Simulation summary

According to PBE, LaSc2S4Cl (P4/mmm) has a volume of 28.9 Å³ per atom.

At the PBE level, CrNb3C2N2 (P-6m2) (remark: not the ground state) shows a volume of 10.5 Å³ per atom.

According to PW91, Ti2SiGe (Pmma) has a volume of 17.6 Å³ per atom.

According to PBE, CsCl-type CsBr has a volume of 42.4 Å³ per atom.

At the MACE-MPA-0 (machine-learned potential) level, TaO2 (No. 88) shows a volume of 11.9 Å³ per atom.

In the lab, TaCo3 (R-3m) at ambient pressure shows a volume of 12.21 Å³/atom (diffraction). At the PBEsol level, TaCo3 (No. 166) (5 GPa) shows a volume of 11.3 Å³ per atom.

At the PET-MAD-S 1.6 (machine-learned potential) level, ordered NbAs0.25P0.75 (No. 9) (Cc configuration, 38% heteroatomic pairs) shows a volume of 16.4 Å³ per atom.

At the PET-OMat-S (machine-learned potential) level, In2AlGaO6 (R3) shows a volume of 11.0 Å³ per atom.

At the PBEsol level, ordered CdSe0.5Te0.5 (No. 115) (ε_biax = +2% in the (001) plane) shows a volume of 31.5 Å³ per atom.

According to PET-MAD-S 1.6 (machine-learned potential), RuPt (P-6m2) has a volume of 14.4 Å³ per atom.

Experimentally, PdSi (Pnma) has a volume of 14.65 Å³/atom (diffraction). At the SevenNet-l3i5 (machine-learned potential) level, orthorhombic PdSi shows a volume of 15.1 Å³ per atom.

At the PET-OMat-S (machine-learned potential) level, AgCuAu2Sn2 (No. 71) shows a volume of 19.8 Å³ per atom.

According to PBEsol, Mn2PtNi5 (No. 47) has a volume of 11.4 Å³ per atom.

At the PBE level, Pr2Fe7Hg4In12 (No. 65) shows a volume of 21.9 Å³ per atom.

According to MACE-MPA-0 (machine-learned potential), RuIr3O8 (No. 148) (ε_biax = -2.4% in the (0001) plane) has a volume of 9.9 Å³ per atom.

At the rVV10 level, InAl5N5Sb (No. 156) shows a volume of 14.4 Å³ per atom.